| formula | space group | system | method | remark | result | experimental value |
|---|---|---|---|---|---|---|
| indium beta-alumina (InAl₁₁O₁₇) | - | +2% biaxial strain in the (10-10) plane | r2SCAN meta-GGA | - | c-axis length 23.31 angstrom; ρ_calc 3.560 g cm⁻³; average nearest-neighbor distance ⟨d_NN⟩ 1.841 angstrom; smallest first-neighbour distance of aluminum 1.744 angstrom; distance from Al to its farthest first-shell neighbor 2.084 angstrom; out-of-plane strain ε_⊥ for the (101̄0) orientation -1.138 % | unstrained InAl11O17 (beta alumina, P63/mmc): a = 5.599, c = 22.9 Å (ideal formula; beta alumina normally has excess cation) |
| In3GaTeSe3 | R3m | -0.8% uniaxial strain along [11-20] | HSE06+D3 | - | c-axis length 51.68 angstrom; ρ_calc 5.363 g cm⁻³; average nearest-neighbor distance ⟨d_NN⟩ 2.646 angstrom; smallest first-neighbour distance of selenium 2.540 angstrom; distance from Se to its farthest first-shell neighbor 2.642 angstrom; average strain perpendicular to the loading direction 0.239 % | - |
| Na₂MnSiSe₄ | P4̄ | -0.5% biaxial strain in the (100) plane | DFT (PBEsol) | - | c-axis length 8.834 angstrom; ρ_calc 3.655 g cm⁻³; average nearest-neighbor distance ⟨d_NN⟩ 2.473 angstrom; smallest first-neighbour distance of selenium 2.286 angstrom; distance from Se to its farthest first-shell neighbor 2.471 angstrom; out-of-plane strain ε_⊥ for the (100) orientation 0.445 % | - |
| gamma-GaSe | R3m | +1.5% uniaxial strain along [11-20] | HSE06+D3 | - | c-axis length 24.39 angstrom; ρ_calc 4.905 g cm⁻³; average nearest-neighbor distance ⟨d_NN⟩ 2.453 angstrom; smallest first-neighbour distance of selenium 2.456 angstrom; distance from Se to its farthest first-shell neighbor 2.468 angstrom | unstrained GaSe (hexagonal, layered): density 5.03 g/cm³; unstrained GaSe (γ (3R), R3m): a = 3.755, c = 23.91 Å |
| intermetallic Sc₄Ir₃ | R3̄m | -1% uniaxial strain along [11-20] | r2SCAN meta-GGA | - | c-axis length 22.17 angstrom; ρ_calc 9.682 g cm⁻³; average nearest-neighbor distance ⟨d_NN⟩ 2.739 angstrom; smallest first-neighbour distance of iridium 2.724 angstrom; distance from Ir to its farthest first-shell neighbor 2.811 angstrom; average strain perpendicular to the loading direction 0.362 % | - |
| Ba₃Nb₂SnO₉ (barium niobium tin oxide) | P3̄m1 | -1% biaxial strain in the (10-10) plane | r2SCAN meta-GGA | - | c-axis length 7.052 angstrom; ρ_calc 6.907 g cm⁻³; average nearest-neighbor distance ⟨d_NN⟩ 2.208 angstrom; smallest first-neighbour distance of tin 2.058 angstrom; distance from Sn to its farthest first-shell neighbor 2.073 angstrom; out-of-plane strain ε_⊥ for the (101̄0) orientation 0.805 % | - |
| CaAg₂Si₂ (calcium silver silicide) | I4/mmm | +1.2% biaxial strain in the (100) plane | r2SCAN meta-GGA | - | c-axis length 10.67 angstrom; ρ_calc 5.358 g cm⁻³; average nearest-neighbor distance ⟨d_NN⟩ 2.604 angstrom; smallest first-neighbour distance of silver 2.607 angstrom; distance from Ag to its farthest first-shell neighbor 2.627 angstrom; out-of-plane strain ε_⊥ for the (100) orientation -0.840 % | - |
| W2Pb2S5Se3 | P3m1 | at 2 GPa | r²SCAN+rVV10 | doubtful: two programs disagree under rev-vdW-DF2 | c-axis length 23.49 angstrom | - |
| intermetallic Cr₈Co | I4/mmm | +2.4% uniaxial strain along [100] | DFT (PBEsol) | - | c-axis length 2.803 angstrom; ρ_calc 7.808 g cm⁻³; average nearest-neighbor distance ⟨d_NN⟩ 2.425 angstrom; smallest first-neighbour distance of chromium 2.405 angstrom; distance from Cr to its farthest first-shell neighbor 2.463 angstrom; average strain perpendicular to the loading direction -0.664 % | - |
| thiourea (CH₄N₂S) | Pnma | +1.2% uniaxial strain along [001] | HSE06+D3 | doubtful: the cell may not be fully relaxed | c-axis length 5.548 angstrom; average strain perpendicular to the loading direction -0.103 % | CH4N2S (Pnma): a = 7.657, b = 8.588, c = 5.485 Å (diffraction, on the paper's own axes) |
| intermetallic MgAu₅Hg₂ | I4/mmm | - | DFT (PBEsol) | doubtful | c-axis length 16.49 angstrom | - |
| ScTe (scandium telluride) | P6₃/mmc | +0.75% biaxial strain in the (10-10) plane | r2SCAN meta-GGA | - | c-axis length 13.85 angstrom; ρ_calc 5.599 g cm⁻³; average nearest-neighbor distance ⟨d_NN⟩ 2.922 angstrom; smallest first-neighbour distance of tellurium 2.902 angstrom; distance from Te to its farthest first-shell neighbor 2.993 angstrom; out-of-plane strain ε_⊥ for the (101̄0) orientation -0.750 % | unstrained ScTe (P63/mmc): a = 4.097, c = 13.602 Å (293 K, diffraction); unstrained ScTe (hexagonal, P63/mmc): density 5.65 g/cm³ (298 K) |